First-principles data

crystal  space group  case  lab value  functional  remark  result
InLaFr2I6  Fm-3m  -  -  PBEsol  -  volume 51.4 Å³ per atom
Ga4InP2As3  R3m  under 4 GPa pressure  -  PBEsol  -  computed band gap 0.83 eV
TiCrSiC3  P3m1  -  -  PBEsol  -  formation energy 0.13 eV per atom
Ga4B3P7  R3m  -  -  PBEsol  -  transverse speed of sound in a polycrystal 4.350 km/s; elastic Debye temperature 565.4 K
WMo5  P-3m1  -  -  PBEsol  -  volume 15.4 Å³ per atom
In2Ti2O7  C2/m  -1% biaxial strain in the (001) plane  -  PBEsol  -  energy relative to the unstrained cell 1.777 meV/atom; mean in-plane stress, positive in tension -2.097 GPa
HfTiSSe3  P3m1  under 1.5 GPa pressure  -  TM  -  computed band gap 0.00 eV
Sn7Ge4Si  P3m1  biaxial ε_∥ = +0.8%, (0001) plane  -  r2SCAN  -  strain normal to the (0001) plane -0.414 %
inverse Heusler Mn2RuSn  F-43m  -0.5% biaxial strain in the (111) plane  -  PBEsol  doubtful  density of states within about 0.2 eV of the Fermi level 0.539 states/eV per atom; mean Fermi velocity 1.914 10⁵ m/s; spin polarisation near the Fermi level 86.84 %; largest spin moment on one atom 3.146 μB; energy relative to the unstrained cell 0.824 meV/atom; mean in-plane stress, positive in tension -1.966 GPa
Nb2VBi  P4/mmm  -  -  r2SCAN  -  volume 18.6 Å³ per atom
Pd2Rb3KH4  Amm2  -  -  MACE-MPA-0 (machine-learned potential)  -  volume 23.4 Å³ per atom
CuZn2Ga  Pmm2  -  -  HSE06  -  density of states within about 0.2 eV of the Fermi level 0.199 states/eV per atom; mean Fermi velocity 11.16 10⁵ m/s
ordered MgS0.2Te0.8  I-4m2  -  -  PBEsol  -  volume 30.8 Å³ per atom
zinc gallate spinel  -  -1.5% strain applied along the [111] axis  unstrained ZnGa2O4 (Fd-3m): electronic permittivity = 3.78 (single crystal, infrared ellipsometry); unstrained ZnGa2O4 (spinel, Fd-3m): refractive index = 1.948 (single crystal, at 600 nm, ellipsometry)  r2SCAN+D3(BJ)-ATM  -  lowest optical phonon at the zone centre (negative if imaginary) 131.9 cm⁻¹; mean electronic relative permittivity 3.824; long-wavelength refractive index (mean over directions) 1.955; birefringence (extraordinary less ordinary index) -0.014
TiCs2Se3  Cmcm  biaxial ε_∥ = +1%, (010) plane  -  PBEsol  -  volume 34.1 Å³ per atom
ordered Hf0.5Zr0.5O2  Pc  -  -  LDA  -  computed band gap 3.63 eV